Task: estimate the GGA-PBEsol result for LaIn₂BiTe₄ (P2/m) (biaxially strained by +2.4% in the (001) plane).
Answer: volume 34.5 Å³/atom

Q: What does PET-OMat-S (machine-learned potential) give for In₅GaP₅As (P3m1) (biaxially strained by -2% in the (112̄0) plane)?
A: The volume is 25.3 Å³/atom.

Q: What does EAM (force field) give for Ta₂PtCu₃ (R3̄m)?
A: The volume is 14.0 Å³/atom.

Task: estimate the Stillinger-Weber (force field) result for CdZn3Se3Te (Pmm2) (+2.4% uniaxial strain along [010]).
Answer: volume 25.6 Å³/atom

Q: What does GGA-PBEsol give for TiNiC (P6̄2m)?
A: The volume is 9.5 Å³/atom.

Task: estimate the DFT-LDA result for MoNi₂Al (P4/mmm).
Answer: volume 11.8 Å³/atom

Task: estimate the GGA-PBEsol result for Ce₃CoSn (Pm3̄m).
Answer: volume 25.7 Å³/atom

Q: What does DFT-LDA give for Mg₂CdZn₂S₅ (I4̄m2)?
A: The volume is 21.2 Å³/atom.

Task: estimate the HSE06 hybrid DFT result for TiZn₂Si (P4/mmm).
Answer: volume 14.2 Å³/atom

Experimentally, unstrained MgAl2O4 (Fd-3m) has a volume of 9.42 Å³/atom (diffraction).
Q: What does GGA-PBEsol give for magnesium aluminum oxide spinel (Fd3̄m) (biaxially strained by -1% in the (110) plane)?
A: The volume is 9.4 Å³/atom.

When VIr (P4/mmm) is measured, the volume is 14.00 Å³/atom (diffraction).
Q: What does GGA-PBEsol give for VIr (Pm3̄m)?
A: The volume is 13.7 Å³/atom.

Q: What does SevenNet-l3i5 (machine-learned potential) give for PtAu₅ (Cmmm)?
A: The volume is 17.6 Å³/atom.

Task: estimate the HSE06 hybrid DFT result for In₃AuP₄ (I4̄2m).
Answer: volume 24.6 Å³/atom

Q: What does PET-MAD-S 1.6 (machine-learned potential) give for K₂ThSnS₄ (P2/m)?
A: The volume is 28.0 Å³/atom.

Q: What does PET-OMAD-S (machine-learned potential) give for Cu₇Ge (Fm3̄m)?
A: The volume is 11.8 Å³/atom.

Task: estimate the GGA-PBEsol result for Ca2Bi3 (C2/m).
Answer: volume 31.3 Å³/atom

Q: What does PET-OMat-S (machine-learned potential) give for In₅PSb₄ (R3m)?
A: The volume is 34.5 Å³/atom.

Task: estimate the rSCAN result for Zr₃Pt₂ (P3̄m1).
Answer: volume 21.6 Å³/atom

Q: What does GGA-PBEsol give for V₃MoSi₂ (Fmm2)?
A: The volume is 13.3 Å³/atom.

Task: estimate the r2SCAN+SOC result for InCdAs₂ (P2/m).
Answer: volume 24.2 Å³/atom

Task: estimate the BLYP result for ilmenite-type zinc metatitanate (R3̄).
Answer: volume 11.0 Å³/atom

Task: estimate the PET-OMat-S (machine-learned potential) result for Pd₃Te₂ (R32).
Answer: volume 21.9 Å³/atom

Task: estimate the PET-OMat-S (machine-learned potential) result for SrCoF₆ (R3̄m) (uniaxial strain ε = +0.75% along [11̄00]).
Answer: volume 12.8 Å³/atom

Q: What does Stillinger-Weber (force field) give for HgZn₃S₃Te (R3m) (uniaxial strain ε = +1.6% along [11̄00])?
A: The volume is 23.0 Å³/atom.

Task: estimate the GGA-PBEsol result for ScAlN₂ (P4/mmm) (biaxially strained by +1.2% in the (001) plane).
Answer: volume 10.1 Å³/atom

Q: What does PET-OMat-S (machine-learned potential) give for TiGe (P6̄m2)?
A: The volume is 21.5 Å³/atom.

Q: What does r2SCAN meta-GGA give for LiC₂O₂ (C2/m) (biaxially strained by +1% in the (010) plane)?
A: The volume is 11.1 Å³/atom.

Task: estimate the r2SCAN meta-GGA result for Sc₂InAlN₄ (R3m).
Answer: volume 10.9 Å³/atom

Q: What does r2SCAN meta-GGA give for WCo₂Ni (P4/mmm)?
A: The volume is 11.4 Å³/atom.

Task: estimate the GGA-PBEsol result for TiCo2Pt (Cmmm).
Answer: volume 12.4 Å³/atom

Task: estimate the GGA-PBEsol result for Ir₃Ge (I4/mcm).
Answer: volume 14.1 Å³/atom

Measurements on unstrained GaP (F-43m) find a volume of 20.24 Å³/atom (diffraction).
Task: estimate the GFN1-xTB (tight binding) result for hexagonal gallium(III) phosphide (uniaxial strain ε = +0.8% along [112̄0]).
Answer: volume 22.6 Å³/atom